When MnNi$_3$Co$_2$ in Amm2 is calculated with PBEsol, the average volume per atom is 10 A^3/atom.
We ran B3PW91 on Lu$_2$Si$_2$S$_7$ in C2/m and found that its calculated lowest direct band-gap energy E$_{dir}$ is 3.469 eV.
We ran PET-OMat-S (machine-learned potential) on PbMoF$_6$ in P312 and found that its lowest q = 0 optical phonon frequency ν$_{opt}$ (minus sign if imaginary) is 46.07 1/cm.
When YAg2Ga2 in I4/mmm (on the lattice of YAg2Al2) is calculated with r²SCAN, the average DOS within approximately ±0.2 eV of the Fermi level is 0.444 states/eV per atom.
We ran PBEsol on Pb2BiNbO6 in C2/m and found that its lowest q = 0 optical phonon frequency ν$_{opt}$ (minus sign if imaginary) is -66.82 1/cm.
When C$_{18}$H$_{10}$Cl$_2$O$_2$S$_2$ in P$\bar{1}$ (-3.6% uniaxial strain parallel to [100]) is calculated with rVV10, the lowest q = 0 optical phonon frequency ν$_{opt}$ (minus sign if imaginary) is 57.64 1/cm.
We ran HSE06 on NpPSe in P4/nmm and found that its average volume per atom is 21 A^3/atom.
We ran LDA on TaSn$_3$Se$_8$ in P2/m (remark: doubtful: it includes the strain energy of another functional's geometry) and found that its formation energy per atom is -0.4 eV/atom.
When Mg$_2$CdHg$_2$Te$_5$ in C2 is calculated with CAM-B3LYP (remark: doubtful: it includes the strain energy of another functional's geometry), the total-energy difference E − E(ordered C222) is 0.641 meV per atom.
We ran HSE06@PBE on SnSi$_2$O$_6$ in C222 (at 5 gigapascals) and found that its calculated band-gap energy is 5.3 eV.
When hexagonal mercury oxide (under biaxial strain of +0.75% in the (10$\bar{1}$0) plane) is calculated with rev-vdW-DF2, the average volume per atom is 17 A^3/atom. Experimentally, unstrained HgO (Imm2) has a volume of 16.13 Å³/atom (diffraction).
When Cs$_2$NaMnH$_6$ in P$\bar{3}$m1 (under biaxial strain of +1.5% in the (0001) plane) is calculated with AM05, the maximum atom-resolved spin moment is 1.594 Bohr magnetons, the E$_{strain}$ is 0.773 meV per atom and the direction-averaged in-plane stress σ$_{ip}$ (positive for tension) is 0.428 GPa.
We ran rVV10+U on K2PtCl6-type Rb$_2$MoBr$_6$ and found that its average DOS within approximately ±0.2 eV of the Fermi level is 0.576 states/eV per atom, its spin polarization near the Fermi level is 100 % and its maximum atom-resolved spin moment is 1.486 Bohr magnetons.
We ran HSE06+D3 on C$_2$H$_5$N$_{11}$O$_2$ in P$\bar{1}$ (at 3 gigapascals) and found that its calculated lowest direct band-gap energy E$_{dir}$ is 3.084 eV.
We ran PBEsol on BaAl$_2$Ti$_2$O$_8$ in P$\bar{3}$ and found that its lowest q = 0 optical phonon frequency ν$_{opt}$ (minus sign if imaginary) is 82.87 1/cm, its mean electronic dielectric constant ε$_∞$ is 3.098, its directionally averaged long-wavelength refractive index is 1.760 and its refractive index difference n$_e$ − n$_o$ is 0.006.
We ran PBEsol on Hf$_4$Fe$_3$Zn in P4/mmm and found that its lowest q = 0 optical phonon frequency ν$_{opt}$ (minus sign if imaginary) is 50.18 1/cm.